Computed values

Q: What does DFT-PBEsol give for NbTiCrN3 (P3m1) (under biaxial strain of +1% in the (11-20) plane)?
A: The atomic volume is 10 Å^3/atom.

Q: What does DFT-PBEsol give for a two-dimensional structure of Ta2NiS4?
A: The electron work function is 5.6 eV.

Task: estimate the SCAN result for TiHfPb2O6 (P4/mmm).
Answer: hole eff. mass (directional harmonic avg.) 0.454 mₑ

Q: What does DFT-PBEsol give for alpha-germanium telluride?
A: The elastic modulus C33 is 47.92 GPa, the elastic modulus C44 is 35.75 GPa, the Poisson's ratio (Hill) is 0.206, the polycrystalline longitudinal sound velocity is 3.629 km/s, the isotropic aggregate V_S is 2.208 km/s and the elastic Debye temperature θ_D is 241.0 K.
In the lab, it shows a Poisson's ratio of 0.27 (resonant ultrasound spectroscopy at room temperature), a longitudinal speed of sound of 3.3 km/s (polycrystal, resonant ultrasound spectroscopy), a transverse speed of sound of 1.959 km/s (rhombohedral, ceramic, 300 K, ultrasonic flaw detector) and a Debye temperature of 205 K (trigonal, distorted NaCl, calorimetric, 3-D Debye fit to heat capacity, 50 K to room temperature).

Task: estimate the DFT-PBE result for Ta3V3Mn4Ge6 (P-62m).
Answer: atomic volume 14 Å^3/atom

Q: What does DFT-PBE give for anatase titanium dioxide (under biaxial strain of -1.2% in the (001) plane)?
A: The calculated lowest direct bandgap is 2.487 eV.
As measured, unstrained TiO2 (anatase, I41/amd) has a smallest direct gap of 3.98 eV (experiment quoted from earlier work).

Task: estimate the MACE-MPA-0 (machine-learned potential) result for Ba2FeNbO6 (P4/mmm).
Answer: atomic volume 14 Å^3/atom

Task: estimate the PET-OMAD-S (machine-learned potential) result for wurtzite mercury sulfide (in the unit cell of CdS).
Answer: Voigt–Reuss–Hill shear modulus 11.73 GPa, modulus of elasticity (Hill average) 33.19 GPa, elastic modulus C11 82.78 GPa, elastic modulus C12 63.20 GPa, elastic modulus C13 49.84 GPa and elastic modulus C33 94.10 GPa

Task: estimate the DFT-PBEsol result for pyrite-type CdSe2 (remark: doubtful).
Answer: total (electronic + ionic) dielectric constant 19

Task: estimate the SevenNet-0 (machine-learned potential) result for TaNbP2 (Imm2) (Imm2 order with 17% unlike pairs).
Answer: atomic volume 16 Å^3/atom

Q: What does DFT-PBEsol give for bcc silver?
A: The ⟨v_F⟩ is 13.73 10⁵ m/s, the elastic modulus C11 is 107.9 GPa, the elastic modulus C12 is 118.9 GPa and the elastic modulus C44 is 67.57 GPa.

Task: estimate the rSCAN result for a two-dimensional structure of GaInSeTe (remark: doubtful).
Answer: ionization energy 5.7 eV